First-principles data

Experiment gives Cu (Fm-3m) a shear modulus of 44 GPa (approximate), a Young's modulus of 124 GPa (bulk), a C11 of 170 GPa (single crystal, 300 K, ultrasonic pulse-echo) and a C12 of 119.9 GPa (fcc, single crystal, 298 K, adiabatic). DFT (PBEsol) gives copper a DOS near EF (about ±0.2 eV) of 0.298 states/eV per atom, an average band velocity magnitude at EF of 10.92 10⁵ m/s, a Hill shear modulus of 58.29 GPa, a VRH-averaged elastic modulus E of 156.4 GPa, a single-crystal elastic constant C11 of 204.5 GPa and a single-crystal elastic constant C12 of 145.0 GPa. DFT-LDA predicts that SnZn2SeTe2 (#156) has a DOS near EF (about ±0.2 eV) of 0.165 states/eV per atom. DFT (PBEsol) gives Fe2SbTe (P-6m2) (-1.6% uniaxial strain along [0001]) a DOS near EF (about ±0.2 eV) of 0.753 states/eV per atom, an average band velocity magnitude at EF of 3.544 10⁵ m/s, a spin polarisation near the Fermi level of -16.98 %, a maximum local spin moment of 1.255 μB, a strain-induced change in total energy of 2.711 meV/atom and a σ_uniaxial (tensile > 0) of -3.364 GPa. LAK gives L12 ScGa3 a DOS near EF (about ±0.2 eV) of 0.378 states/eV per atom. DFT (r2SCAN) predicts that Ba2TiTaO6 (P4/mmm) (on the lattice of Pb2TiTaO6) has a DOS near EF (about ±0.2 eV) of 0.208 states/eV per atom. DFT-LDA gives ordered W0.6Mo0.4 (#69) a DOS near EF (about ±0.2 eV) of 0.514 states/eV per atom. DFT (PBE) predicts that ordered Hf0.75Ti0.25C (#65) has a DOS near EF (about ±0.2 eV) of 0.143 states/eV per atom. DFT (PBE) predicts that Ti2PtPdSi4 (titanium platinum palladium silicide) (#6) has a DOS near EF (about ±0.2 eV) of 0.442 states/eV per atom. DFT (PBEsol) predicts that ScZn2 (I4/mmm) has a DOS near EF (about ±0.2 eV) of 0.735 states/eV per atom, an average band velocity magnitude at EF of 4.406 10⁵ m/s, a Hill shear modulus of 46.85 GPa, a VRH-averaged elastic modulus E of 118.8 GPa, a single-crystal elastic constant C11 of 114.4 GPa and a single-crystal elastic constant C12 of 64.18 GPa. DFT (PBEsol) predicts that intermetallic FeCoNi2 (#47) (remark: doubtful) has a DOS near EF (about ±0.2 eV) of 0.864 states/eV per atom and an average band velocity magnitude at EF of 2.860 10⁵ m/s. DFT (PBE) predicts that intermetallic CaMnPb2 (#139) (on the lattice of SrMnPb2) has a DOS near EF (about ±0.2 eV) of 0.796 states/eV per atom, a spin polarisation near the Fermi level of -17.87 % and a maximum local spin moment of 3.822 μB. DFT (r2SCAN) gives ordered Sn0.2Si0.3Ge0.5 (#160) a DOS near EF (about ±0.2 eV) of 0.036 states/eV per atom. DFT (PBE) gives MnFe2Pd3 (P4/mmm) (on the lattice of MnFe2Ni3) a DOS near EF (about ±0.2 eV) of 0.946 states/eV per atom, a spin polarisation near the Fermi level of 23.78 % and a maximum local spin moment of 2.631 μB. LAK predicts that Ta3CN2 (Amm2) has a DOS near EF (about ±0.2 eV) of 0.207 states/eV per atom. DFT (PBE) gives intermetallic CuZr (#221) (-2% biaxial strain in the (111) plane) (remark: doubtful: the average over energy may be far from the value at the Fermi level itself, and can even change the other way) a DOS near EF (about ±0.2 eV) of 1.350 states/eV per atom. DFT (PBEsol) predicts that ZnSbBiO (#129) (at 3 GPa) has a DOS near EF (about ±0.2 eV) of 0.276 states/eV per atom. SCAN gives intermetallic Co5Pd (#155) (-2% uniaxial strain along [1-100]) a DOS near EF (about ±0.2 eV) of 0.708 states/eV per atom, a spin polarisation near the Fermi level of -65.75 % and a maximum local spin moment of 1.896 μB. rSCAN predicts that HfTaGe2 (hafnium tantalum germanide) (#123) has a DOS near EF (about ±0.2 eV) of 0.478 states/eV per atom and an average band velocity magnitude at EF of 5.319 10⁵ m/s. DFT-LDA gives intermetallic Co2RuCu (#187) a DOS near EF (about ±0.2 eV) of 1.016 states/eV per atom, an average band velocity magnitude at EF of 3.173 10⁵ m/s, a spin polarisation near the Fermi level of -20.74 % and a maximum local spin moment of 1.152 μB. AM05 predicts that MgCu2HfO4 (magnesium copper hafnium oxide) (#187) (on the lattice of MgCu2TiO4) (remark: doubtful) has a DOS near EF (about ±0.2 eV) of 0.484 states/eV per atom. DFT (PBEsol) gives D019 V3Sn (at 4 GPa) a DOS near EF (about ±0.2 eV) of 1.330 states/eV per atom. DFT (PBE) gives sudburyite (palladium antimonide) (started as P63/mmc) a DOS near EF (about ±0.2 eV) of 0.474 states/eV per atom. DFT (PBEsol) gives ordered GaP0.5Sb0.5 (#156) (at 3 GPa) a DOS near EF (about ±0.2 eV) of 0.044 states/eV per atom. PW91 predicts that intermetallic AuIn2Sn2 (#41) (+4.5% biaxial strain in the (001) plane) has a DOS near EF (about ±0.2 eV) of 0.384 states/eV per atom.